First-principles data

Re4As6S3 [R3m, #160], +1% uniaxial strain along [11-20] by MACE-MPA-0 (machine-learned potential) -> atomic volume 19 Å³ per atom
anti-Ruddlesden–Popper Ca4As2O [I4/mmm] by PBE -> atomic volume 23 Å³ per atom
TaNb2Ru3 [P4/mmm, #123], -3.6% biaxial strain in the (100) plane by PBE -> atomic volume 16 Å³ per atom
BaSrMn2O6 [P-6m2, #187] by r²SCAN (remark: not the ground state) -> atomic volume 13 Å³ per atom
CrMoN2 [P-3m1] by MACE-MPA-0 (machine-learned potential) -> atomic volume 9 Å³ per atom
ZrTaC2 [R-3m] by PET-OMat-S (machine-learned potential) -> atomic volume 12 Å³ per atom
GaInY2N4 [P2/m, #10] by MACE-MPA-0 (machine-learned potential) -> atomic volume 13 Å³ per atom
FeSe2 [Pa-3, #205] by PBEsol -> atomic volume 15 Å³ per atom; vs lab value: FeSe2 (Pnnm): volume = 16.61 Å³/atom (diffraction)